| Formula | Symmetry | System | experimental value | Theory | Result |
|---|---|---|---|---|---|
| chalcopyrite AgInS2 | I-42d | - | band gap = 1.9 eV (chalcopyrite, 298 K, low-temperature form) | MS2 | calculated minimum direct energy gap 0.68 eV |
| Ra2EuBiO6 | R-3 | - | - | HSE06 hybrid DFT | calculated minimum direct energy gap 3.23 eV |
| chalcopyrite copper indium ditelluride | - | - | band gap = 0.95 eV | MS2 | calculated minimum direct energy gap 0.28 eV |
| GaCuTeS | Cc | - | - | GW (G0W0 from r2SCAN) | calculated minimum direct energy gap 1.62 eV; calculated SOC-corrected band gap 1.59 eV; calculated spin-orbit-corrected direct band-gap energy 1.59 eV |
| ZnAg2SiO4 | Pc | - | - | GW (G0W0 from r2SCAN) | calculated minimum direct energy gap 3.03 eV; calculated SOC-corrected band gap 2.87 eV; calculated spin-orbit-corrected direct band-gap energy 2.98 eV |
| La3ScO6 | R-3 | - | - | GW (G0W0 from r2SCAN) | calculated minimum direct energy gap 6.00 eV; calculated SOC-corrected band gap 5.99 eV; calculated spin-orbit-corrected direct band-gap energy 5.99 eV |
| BiCuOSe (bismuth copper selenium oxide) | P4/nmm | on the r2SCAN structure | - | G0W0 from PBE | calculated minimum direct energy gap 1.08 eV |
| BiRhTeO6 | P-31c | - | - | GW (G0W0 from r2SCAN) | calculated minimum direct energy gap 2.63 eV; calculated SOC-corrected band gap 2.36 eV; calculated spin-orbit-corrected direct band-gap energy 2.43 eV |
| CuGa2AsTe2 | I-4m2 | - | - | GW (G0W0 from r2SCAN) | calculated minimum direct energy gap 0.97 eV; calculated SOC-corrected band gap 0.83 eV; calculated spin-orbit-corrected direct band-gap energy 0.83 eV |
| Cd2MgO3 | Cmc21 | - | - | GW (G0W0 from r2SCAN) | calculated minimum direct energy gap 2.67 eV |
| CsYb2F7 | Cmmm | - | - | HSE06 hybrid DFT | calculated minimum direct energy gap 6.50 eV |
| CsCeSeF2 | Cmcm | - | - | HSE06 hybrid DFT | calculated minimum direct energy gap 2.04 eV |
| LuYO4 | Cm | - | - | GW (G0W0 from r2SCAN) | calculated minimum direct energy gap 6.70 eV; calculated SOC-corrected band gap 6.54 eV; calculated spin-orbit-corrected direct band-gap energy 6.64 eV |
| Pa3KRb2S8 | R3m | - | - | HSE06 hybrid DFT | calculated minimum direct energy gap 0.29 eV |
| m-lanthanum orthovanadate | - | on the r2SCAN structure | - | G0W0 from r2SCAN, plus r2SCAN's shift by spin-orbit coupling | calculated minimum direct energy gap 5.59 eV |
| Ag2GeSeS2 | Cmc21 | - | - | GW (G0W0 from r2SCAN) | calculated minimum direct energy gap 1.65 eV; calculated SOC-corrected band gap 1.64 eV; calculated spin-orbit-corrected direct band-gap energy 1.64 eV |